DFT results

DFT (PBEsol) gives Cu3NiTe4 (P-43m, No. 215) (on the lattice of Cu3ZnTe4) a calculated energy gap of 0.00 eV.
r2SCAN+SOC gives Ru2CoAgAl6 (Amm2, No. 38) a calculated energy gap of 0.00 eV.
Experiment gives CaMgAsO4F (C2/c) a volume of 12.11 Å³/atom (diffraction). hybrid DFT (HSE06) gives CaMgAsO4F (C2/c) a V/N of 12.3 A^3/atom.
DFT (r2SCAN) gives B5P2AsSb2 (R3m, No. 160) (R3m order with 12% unlike pairs) a formation energy of 0.05 eV atom⁻¹.
DFT (LDA) gives SrLaZn2Si2 (P-3m1, No. 164) (+2.25% biaxial strain in the (0001) plane) a near-Fermi-level density of states (DOS, window half-width ≈ 0.2 eV) of 0.433 states/eV per atom.
DFT (PBEsol) gives MnAuCu (I4mm, No. 107) a V/N of 14.1 A^3/atom.
hybrid DFT (HSE06) gives Cu2In2Se2TeS (P1, No. 1) a calculated smallest valence-to-conduction band gap at the same k-point of 0.874 eV.
hybrid DFT (HSE06) gives Pb2BeCd3Se6 (P3m1) a density ρ of 5.711 g/cm3, an average distance from each atom to its closest neighbor of 2.593 angstrom, a unit cell dimension a of 4.236 angstrom, a unit-cell edge length c of 23.09 angstrom and a ⟨d_NN⟩ (Pb site, 4-fold coordination) of 2.948 angstrom.
DFT (PBEsol) predicts that ordered Hf0.25Zr0.75O2 (P422, No. 89) has a calculated smallest valence-to-conduction band gap at the same k-point of 3.950 eV.
DFT (r2SCAN) gives In4AlN3Sb2 (Cm) a density ρ of 6.196 g/cm3, an average distance from each atom to its closest neighbor of 2.218 angstrom, a unit cell dimension a of 11.60 angstrom, a lattice constant b of 3.339 angstrom, a unit-cell edge length c of 11.54 angstrom and a cell angle beta (conventional cell) of 112.3 °.
hybrid DFT (HSE06) predicts that CdCu2I4 (I-42m, No. 121) has a calculated energy gap of 2.66 eV.
DFT (PBEsol) gives Cs2ReF2I4 (I4/mmm, No. 139) a highest spin moment of any atom of 2.330 μ_B.
DFT (r2SCAN) gives Sn2Pb3STe4 (C2/m, No. 12) a hole effective mass (harmonic mean over directions) of 0.093 m0.
DFT (PBEsol) gives LaYbSe2S (Cmc21, No. 36) (remark: 4f levels left out) a hole effective mass (harmonic mean over directions) of 0.502 m0.
DFT (PBEsol) gives CsInCdCl6 (P312, No. 149) (on the lattice of CsGaCdCl6) a bulk elastic modulus of 23 GPa.
SOGGA predicts that BaCuMnSe3 (P21/m, No. 11) (remark: doubtful: it includes the strain energy of another functional's geometry) has a formation energy of -0.85 eV atom⁻¹.